{"formula": "SnMoS4", "sg": "P-6m2", "xc": "PBE+D3(BJ)", "lattice constant a [Å]": 3.367, "lattice constant c [Å]": 11.89}
{"formula": "MoNbSe4", "sg": "P-6m2", "case": "iron substitutional on molybdenum, 1/4 substitution", "xc": "rev-vdW-DF2", "lattice constant a [Å]": 3.379, "lattice constant c [Å]": 12.73, "mean distance from the doped site to its 6 nearest neighbours [Å]": 2.465, "change in volume per atom [%]": -1.140}
{"formula": "ordered Si0.5Ge0.5", "sg": "C2/c", "xc": "DFT-PBEsol", "lattice constant a [Å]": 7.858, "lattice constant b [Å]": 7.857, "lattice constant c [Å]": 6.800, "density [g/cm³]": 3.900, "mean distance to the nearest neighbour [Å]": 2.381, "β of the conventional cell [°]": 125.2}
{"formula": "MgHgGeSe4", "sg": "C2", "xc": "DFT-PBE", "lattice constant a [Å]": 8.222, "lattice constant b [Å]": 11.41, "lattice constant c [Å]": 5.815, "density [g/cm³]": 5.277, "mean distance to the nearest neighbour [Å]": 2.483, "mean distance from Hg to its 4 nearest neighbours [Å]": 2.728}
{"formula": "Co3NiSi4", "sg": "R3", "xc": "DFT-PBEsol", "lattice constant a [Å]": 6.215, "lattice constant c [Å]": 7.649}
{"formula": "Li4NH", "case": "(001) film, about 10 Å thick", "xc": "DFT-PBEsol", "lattice constant a [Å]": 4.813, "lattice constant b [Å]": 4.813, "height between the outermost atoms [Å]": 9.076}
{"formula": "ordered Hf0.25Ti0.75Si2", "sg": "Amm2", "xc": "DFT-r2SCAN", "lattice constant a [Å]": 7.166, "lattice constant b [Å]": 3.565, "lattice constant c [Å]": 13.83}
{"formula": "LiZn3", "sg": "P63/mmc", "xc": "DFT-r2SCAN", "lattice constant a [Å]": 5.435, "lattice constant c [Å]": 4.312, "density [g/cm³]": 6.114, "mean distance to the nearest neighbour [Å]": 2.663, "shortest distance between two atoms [Å]": 2.663}
{"formula": "Ge2Si5C", "sg": "I-4", "xc": "DFT-PBE", "lattice constant a [Å]": 5.262, "lattice constant c [Å]": 10.37, "density [g/cm³]": 3.442, "mean distance to the nearest neighbour [Å]": 2.118, "shortest distance between two atoms [Å]": 1.953}
{"formula": "Mn2IrGe", "sg": "F-43m", "case": "antimony substitutional on germanium, doped with 12.5% antimony", "xc": "DFT-PBEsol", "remark": "doubtful", "lattice constant a [Å]": 5.889, "mean distance from the doped site to its 8 nearest neighbours [Å]": 2.620, "change in volume per atom [%]": 1.807}
{"formula": "ordered GaP0.75As0.25", "sg": "Amm2", "xc": "DFT-PBEsol", "lattice constant a [Å]": 3.883, "lattice constant b [Å]": 7.768, "lattice constant c [Å]": 10.99, "density [g/cm³]": 4.476, "mean distance to the nearest neighbour [Å]": 2.365, "mean distance from P to its 4 nearest neighbours [Å]": 2.366}
{"formula": "ZnNi2O4", "sg": "I41/a", "case": "indium substitutional on zinc, 1/4 substitution", "xc": "DFT-PBEsol", "lattice constant a [Å]": 5.809, "lattice constant c [Å]": 8.280, "mean distance from the doped site to its 4 nearest neighbours [Å]": 2.052, "change in volume per atom [%]": 2.909}
{"formula": "In3P2As", "sg": "I-4m2", "xc": "DFT-PBE", "lattice constant a [Å]": 4.260, "lattice constant c [Å]": 18.04}
{"formula": "CoAl", "sg": "Pmmn", "observed": "CoAl (B2, Pm-3m): density 6.14 g/cm³ (from lattice parameters)", "xc": "DFT-PBE", "lattice constant a [Å]": 2.677, "lattice constant b [Å]": 3.606, "lattice constant c [Å]": 5.063, "density [g/cm³]": 5.838, "mean distance to the nearest neighbour [Å]": 2.459, "shortest distance between two atoms [Å]": 2.459}
{"formula": "Fe2CoPd", "sg": "Cmcm", "xc": "DFT-PBEsol", "lattice constant a [Å]": 5.779, "lattice constant b [Å]": 8.345, "lattice constant c [Å]": 4.052, "density [g/cm³]": 9.418, "mean distance to the nearest neighbour [Å]": 2.440, "shortest distance between two atoms [Å]": 2.411}
{"formula": "Ta3AlC2 MAX phase", "case": "nitrogen substitutional on carbon, doped with 25% nitrogen", "xc": "DFT-PBEsol", "lattice constant a [Å]": 3.071, "lattice constant c [Å]": 19.12, "mean distance from the doped site to its 6 nearest neighbours [Å]": 2.205, "change in volume per atom [%]": -0.433}
{"formula": "ordered Mg0.5Zn0.5O", "sg": "R3m", "case": "nickel substitutional on zinc (site 1 of 2), 1/8 substitution", "xc": "DFT-PBEsol", "lattice constant a [Å]": 3.232, "lattice constant c [Å]": 31.41, "mean distance from the doped site to its 4 nearest neighbours [Å]": 1.953, "change in volume per atom [%]": -0.256}
{"formula": "silicon carbide", "sg": "P3m1", "case": "boron substitutional on carbon (site 1 of 5), 1/20 substitution", "xc": "DFT-PBE", "lattice constant a [Å]": 3.106, "lattice constant c [Å]": 12.77, "mean distance from the doped site to its 4 nearest neighbours [Å]": 1.959, "change in volume per atom [%]": 1.086}
{"formula": "SnSSe", "sg": "P3m1", "case": "phosphorus substitutional on sulfur (site 1 of 2), 1/8 substitution", "xc": "PBE+D3(BJ)", "lattice constant a [Å]": 3.782, "lattice constant c [Å]": 11.37, "mean distance from the doped site to its 3 nearest neighbours [Å]": 2.608, "change in volume per atom [%]": -2.592}
{"formula": "MgCNi3", "sg": "Pm-3m", "case": "S substituting for C, 1 in 8", "xc": "DFT-PBEsol", "lattice constant a [Å]": 3.810, "mean distance from the doped site to its 6 nearest neighbours [Å]": 2.095, "change in volume per atom [%]": 2.877}
{"formula": "AuLiTe4", "sg": "P2/c", "xc": "DFT-PBEsol", "lattice constant a [Å]": 8.901, "lattice constant b [Å]": 4.379, "lattice constant c [Å]": 10.01, "density [g/cm³]": 7.217, "mean distance to the nearest neighbour [Å]": 2.698, "β of the conventional cell [°]": 122.6}
{"formula": "rhombohedral antimony", "case": "+1.5% biaxial strain in the (0001) plane", "observed": "unstrained Sb (A7, alpha-arsenic type, R-3m): a = 4.3, c = 11.252 Å", "xc": "DFT-PBEsol", "lattice constant a [Å]": 4.389, "lattice constant c [Å]": 10.86}
{"formula": "Sn3TiS4Se4", "sg": "P3m1", "case": "scandium substitutional on tin (site 3 of 3), 1/12 substitution", "xc": "PBE+D3(BJ)", "lattice constant a [Å]": 3.684, "lattice constant c [Å]": 23.25, "mean distance from the doped site to its 6 nearest neighbours [Å]": 2.635, "change in volume per atom [%]": -1.121}
{"formula": "Al4PAs2Sb", "case": "(11-20) surface slab, ≈8-Å-thick layer, indices in the ordered crystal's lattice basis", "xc": "DFT-PBE", "lattice constant a [Å]": 7.097, "lattice constant b [Å]": 13.63, "mean distance to the nearest neighbour [Å]": 2.448, "height between the outermost atoms [Å]": 7.373}
{"formula": "SnWO5", "sg": "Pm", "xc": "DFT-PBE", "lattice constant a [Å]": 3.814, "lattice constant b [Å]": 3.789, "lattice constant c [Å]": 6.817, "density [g/cm³]": 6.508, "mean distance to the nearest neighbour [Å]": 1.903, "mean distance from Sn to its 5 nearest neighbours [Å]": 2.067}
{"formula": "HfSSe", "sg": "R3m", "case": "P substituting for Se (site 2 of 2), 1 in 8", "xc": "DFT-PBE", "lattice constant a [Å]": 7.431, "lattice constant c [Å]": 18.41, "mean distance from the doped site to its 3 nearest neighbours [Å]": 2.595, "change in volume per atom [%]": -1.188}
{"formula": "stage-1 LiC6", "case": "boron substitutional on carbon, doped with 2.78% boron", "xc": "DFT-r2SCAN", "lattice constant a [Å]": 4.325, "lattice constant c [Å]": 3.686, "mean distance from the doped site to its 3 nearest neighbours [Å]": 1.486, "change in volume per atom [%]": 1.543}
{"formula": "titanium monoboride", "sg": "Pnma", "observed": "a = 6.14, c = 4.57 Å (polycrystal, Debye-Scherrer X-ray powder diffraction, on the paper's own axes)", "xc": "DFT-r2SCAN", "lattice constant a [Å]": 6.102, "lattice constant b [Å]": 3.048, "lattice constant c [Å]": 4.558}
{"formula": "PZT 50/50", "sg": "Pmm2", "case": "chlorine substitutional on oxygen (next to 2 Ti), 1/24 substitution", "xc": "DFT-PBEsol", "lattice constant a [Å]": 4.154, "lattice constant b [Å]": 7.994, "lattice constant c [Å]": 4.203, "mean distance from the doped site to its 2 nearest neighbours [Å]": 2.464, "change in volume per atom [%]": 2.714}
{"formula": "La2TiMoN4", "sg": "P-6m2", "xc": "DFT-PBEsol", "lattice constant a [Å]": 3.152, "lattice constant c [Å]": 11.69}
{"formula": "CoNiAl2", "sg": "P4/mmm", "xc": "DFT (LDA)", "lattice constant a [Å]": 2.798, "lattice constant c [Å]": 5.696, "density [g/cm³]": 6.391, "mean distance to the nearest neighbour [Å]": 2.432, "shortest distance between two atoms [Å]": 2.426}
{"formula": "CdHgZn2S4", "sg": "P3m1", "case": "aluminum substitutional on zinc (site 2 of 2), 1/8 substitution", "xc": "DFT-r2SCAN", "lattice constant a [Å]": 3.975, "lattice constant c [Å]": 13.33, "mean distance from the doped site to its 4 nearest neighbours [Å]": 2.320, "change in volume per atom [%]": 1.401}